Simulation summary

Compound, Symmetry, System, Functional, Result, experiment
ordered Cd₀.₂₅Zn₀.₇₅Se, "R3m, no. 160", "+2.4% biaxial strain parallel to (112̄0), zero out-of-plane strain", DD-RSH-CAM, theoretical minimum direct band gap 1.836 eV, "Cd0.25Zn0.75Se (alloy, F-43m): band gap = 2.46 eV (film, 15 K, photoluminescence)"
MoF3, C2/m, -, rVV10, volume 12.1 A^3/atom, MoF3 (Pm-3m): volume = 14.81 Å³/atom (diffraction)